CoSr3C3N3 [P63/m] was studied in HSE, where its a equals 8.661 Å and its c equals 5.401 Å.
Within r2SCAN+D3(BJ), In substituting for Sn (next to 6 S) in ZrSnS2Te2 [P3m1] (1 in 8) is found to have an a of 3.837 Å, a c of 25.45 Å, an average of the 6 shortest interatomic distances from the doping site of 2.661 Å and a per-atom volume change ΔV/V_0 of -0.650 %.
Zn4AuAgTi2 [P4/mmm] was studied in GGA-PBEsol, where its a equals 3.941 Å, its c equals 3.928 Å, its density ρ equals 9.011 g/cm³, its average nearest-neighbor distance equals 2.780 Å, its average nearest-neighbor distance around Au (CN = 12) equals 2.786 Å and its average nearest-neighbor distance around Ag (CN = 12) equals 2.781 Å.
Within r²SCAN, GeO2 [I4/m] is found to have an a of 9.753 Å and a c of 2.864 Å.
Si substituting for P (next to 4 Ga) in InGa2P2Sb [Imm2] (1 in 10) was studied in r²SCAN, where its a equals 4.016 Å, its lattice constant b equals 4.140 Å, its c equals 17.87 Å, its average of the 4 shortest interatomic distances from the doping site equals 2.413 Å and its per-atom volume change ΔV/V_0 equals 0.289 %.
Within GGA-PBEsol, Eu replacing Ca (Eu_Ca) in CuCaF5 [P-1] (1 of 4 replaced) (remark: not the ground state; doubtful: the cells may be in different spin or electronic states, so their differences needn't come from the stated change) is found to have an a of 5.476 Å, a lattice constant b of 5.476 Å, a c of 7.707 Å and a per-atom volume change ΔV/V_0 of 1.350 %.
Within GGA-PBEsol, Ta replacing U (Ta_U) in UO3 [P212121] (1 of 8 replaced) is found to have an a of 5.129 Å, a lattice constant b of 5.471 Å, a c of 7.333 Å, an average of the 2 shortest interatomic distances from the doping site of 1.950 Å and a per-atom volume change ΔV/V_0 of -2.586 %.
Within GGA-PBEsol, a (10-10) film of Ta2W9Mo (about 8 Å thick ({211} on the underlying cubic axes)) is found to have an a of 4.474 Å, a lattice constant b of 11.00 Å, an average nearest-neighbor distance of 2.606 Å and a vertical distance between the top and bottom atoms of 6.325 Å.
Within GGA-PBEsol, Zn4PdBa2Ge3 [C222] is found to have an a of 6.258 Å, a lattice constant b of 6.302 Å and a c of 10.44 Å.
Within r²SCAN, As replacing Fe (As_Fe) (next to 4 Fe and 4 Si) in gupeiite (Fe3Si) (1 of 24 replaced) is found to have an a of 5.676 Å, an average of the 8 shortest interatomic distances from the doping site of 2.590 Å and a per-atom volume change ΔV/V_0 of 2.965 %.
FeRbCs2F6 [Fm-3m] was studied in r²SCAN, where its a equals 9.224 Å.
HgCd2Se2Te [Cm] was studied in r²SCAN, where its a equals 14.74 Å, its lattice constant b equals 4.456 Å and its c equals 6.267 Å.
As replacing Ge (As_Ge) in thortveitite-type Sc2Ge2O7 (1 of 8 replaced) was studied in HSE, where its a equals 6.511 Å, its lattice constant b equals 8.720 Å, its c equals 4.967 Å, its average of the 4 shortest interatomic distances from the doping site equals 1.806 Å and its per-atom volume change ΔV/V_0 equals 0.583 %.
Within r²SCAN, Ga replacing Si (Ga_Si) in A15 V3Si [Pm-3n] (1 of 8 replaced) is found to have an a of 4.688 Å, an average of the 12 shortest interatomic distances from the doping site of 2.667 Å and a per-atom volume change ΔV/V_0 of 0.640 %.
Sb replacing Se (Sb_Se) in W3NbS6Se2 [Imm2] (1 of 4 replaced) was studied in r2SCAN+D3(BJ), where its a equals 3.241 Å, its lattice constant b equals 25.09 Å, its c equals 5.632 Å, its average of the 3 shortest interatomic distances from the doping site equals 2.775 Å and its per-atom volume change ΔV/V_0 equals 1.014 %.
Sn replacing Pb (Sn_Pb) (site 2 of 2) in TiPbO3 [C2/c] (1 of 8 replaced) was studied in GGA-PBEsol, where its a equals 11.32 Å, its lattice constant b equals 10.29 Å, its c equals 6.019 Å, its average of the 4 shortest interatomic distances from the doping site equals 2.240 Å and its per-atom volume change ΔV/V_0 equals -0.747 %.
Y3Ni7Ge4 [C2/m] was studied in r²SCAN, where its a equals 14.96 Å, its lattice constant b equals 3.984 Å and its c equals 8.794 Å.
Within r²SCAN, Fe14GaGe [Cmmm] is found to have an a of 6.010 Å, a lattice constant b of 8.005 Å and a c of 7.979 Å.
Within r²SCAN, P replacing S (P_S) in SnPb2STe2 [P-3m1] (1 of 4 replaced) is found to have an a of 4.399 Å, a c of 11.02 Å, an average of the 6 shortest interatomic distances from the doping site of 2.947 Å and a per-atom volume change ΔV/V_0 of -1.159 %.
Ba2IrCuO6 [I4/m] was studied in r²SCAN (remark: not the ground state), where its a equals 5.555 Å and its c equals 8.613 Å.
N replacing O (N_O) (4-fold site) in VKS2O8 [R-3] (1 of 32 replaced) was studied in r²SCAN, where its a equals 4.778 Å, its c equals 24.33 Å, its ⟨d_NN⟩ at the dopant site equals 1.450 Å and its per-atom volume change ΔV/V_0 equals 1.614 %.
Within r²SCAN, Ta5WRu6 [Immm] is found to have an a of 4.290 Å, a lattice constant b of 6.931 Å, a c of 12.58 Å, a density ρ of 15.05 g/cm³, an average nearest-neighbor distance of 2.644 Å and an average nearest-neighbor distance around Ta (CN = 8) of 2.716 Å.
Within GGA-PBEsol, TiUCsTe5 [Pmma] is found to have an a of 6.063 Å, a lattice constant b of 8.363 Å, a c of 10.07 Å, a density ρ of 6.875 g/cm³, an average nearest-neighbor distance of 3.004 Å and an average nearest-neighbor distance around Ti (CN = 8) of 2.842 Å. Measurements on TiUCsTe5 (Pmma) find a = 6.13, b = 8.24, c = 10.363 Å (single crystal, 113 K, single-crystal X-ray diffraction, on the paper's own axes).
Ge replacing In (Ge_In) (site 1 of 2) in AlIn3Sc2N6 [P2/m] (1 of 6 replaced) was studied in r²SCAN, where its a equals 5.538 Å, its lattice constant b equals 3.211 Å, its c equals 7.816 Å, its average of the 6 shortest interatomic distances from the doping site equals 2.296 Å and its per-atom volume change ΔV/V_0 equals 0.069 %.
AuNiY [P21/c] was studied in r²SCAN, where its a equals 6.093 Å, its lattice constant b equals 5.310 Å, its c equals 7.438 Å, its density ρ equals 10.23 g/cm³, its average nearest-neighbor distance equals 2.573 Å and its lattice angle β of the conventional cell equals 111.6 deg.
Ge replacing Al (Ge_Al) (site 2 of 3) in Al5Mo [P6322] (1 of 30 replaced) was studied in r²SCAN, where its a equals 4.880 Å, its c equals 8.807 Å, its average of the 12 shortest interatomic distances from the doping site equals 2.780 Å and its per-atom volume change ΔV/V_0 equals 0.018 %.
Ti2As [P31m] was studied in r²SCAN, where its a equals 6.794 Å and its c equals 3.593 Å.
Within r²SCAN, VBa2S4 [I4/mmm] is found to have an a of 4.650 Å, a c of 15.96 Å, a density ρ of 4.367 g/cm³, an average nearest-neighbor distance of 2.615 Å and a shortest interatomic contact of 2.325 Å.
AlGa2N3 [Cc] was studied in HSE, where its a equals 9.467 Å, its lattice constant b equals 5.467 Å and its c equals 6.011 Å.
Rh replacing Si (Rh_Si) in fluorite-type NiSi2 (1 of 32 replaced) was studied in r²SCAN, where its a equals 5.379 Å, its average of the 4 shortest interatomic distances from the doping site equals 2.530 Å and its per-atom volume change ΔV/V_0 equals -0.031 %.
Ir replacing Co (Ir_Co) in α′-FeCo (1 of 16 replaced) was studied in r²SCAN, where its a equals 2.852 Å, its average of the 8 shortest interatomic distances from the doping site equals 2.525 Å and its per-atom volume change ΔV/V_0 equals 1.469 %.
Te substituting for As in Ga6P4AsSb [Pm] (1 in 4) was studied in r²SCAN, where its a equals 6.875 Å, its lattice constant b equals 3.996 Å, its c equals 9.758 Å, its average of the 4 shortest interatomic distances from the doping site equals 2.668 Å and its per-atom volume change ΔV/V_0 equals 1.622 %.